Calculated properties

Within TM, Cd5Sn3 (P4/mmm) (remark: doubtful: the cell isn't fully relaxed) is found to have a volume of 23.0 Å³/atom.
Within rev-vdW-DF2, Ge3S5Se (R3) is found to have a volume of 20.3 Å³/atom.
HfNi3Si4 (Pm) (-1.5% biaxial strain in the (010) plane) was studied in DFT-r2SCAN, where its volume equals 13.4 Å³/atom.
Within DFT-r2SCAN, rock-salt sodium chloride (Fm-3m) (+2.25% biaxial strain in the (110) plane) is found to have a volume of 22.3 Å³/atom. When unstrained NaCl (Fm-3m) is measured, the volume is 22.43 Å³/atom (diffraction).
CoNiAl2 (Pmma) (+2% biaxial strain in the (010) plane) was studied in EAM (force field), where its volume equals 11.6 Å³/atom.
W3MoO12 (I4mm) (at 6 GPa) was studied in CHGNet 0.3.0 (machine-learned potential), where its volume equals 14.0 Å³/atom.
GeSi8C (R3m) was studied in PET-OMat-S (machine-learned potential), where its volume equals 18.6 Å³/atom.
Within PET-MAD-S 1.6+D3(BJ) (machine-learned potential), C36H30N4 (P-1) (at 2 GPa) is found to have a volume of 8.5 Å³/atom. In the lab, C36H30N4 (P-1) at ambient pressure shows a volume of 10.29 Å³/atom (296 K, diffraction).
Within DFT-r2SCAN, Ti4PbC3 (P63/mmc) is found to have a volume of 12.8 Å³/atom.
SrAg2SeTe (P3m1) was studied in DFT-PBEsol, where its volume equals 25.8 Å³/atom.
Within CHGNet 0.3.0 (machine-learned potential), Hf2Ti2PdCu (Cmmm) (-2.4% biaxial strain in the (001) plane) (remark: doubtful: it relaxed to a cell whose proportions differ from the given one's by over 8%) is found to have a volume of 17.4 Å³/atom.
ilmenite-type ZnGeO3 (R-3) (-0.75% biaxial strain in the (11-20) plane) was studied in DFT-r2SCAN, where its volume equals 9.8 Å³/atom.
Within r²SCAN+rVV10, Sc4Pd3In (R-3m) is found to have a volume of 18.8 Å³/atom.
Within DFT-PBEsol, VCu3 (P6_3/mmc) (remark: not the ground state) is found to have a volume of 12.0 Å³/atom.
Co3Pd2Si5 (C2/m) was studied in MACE-MPA-0 (machine-learned potential), where its volume equals 12.7 Å³/atom.
Sc2CuInO5 (P3m1) was studied in LDA+U, where its volume equals 11.5 Å³/atom.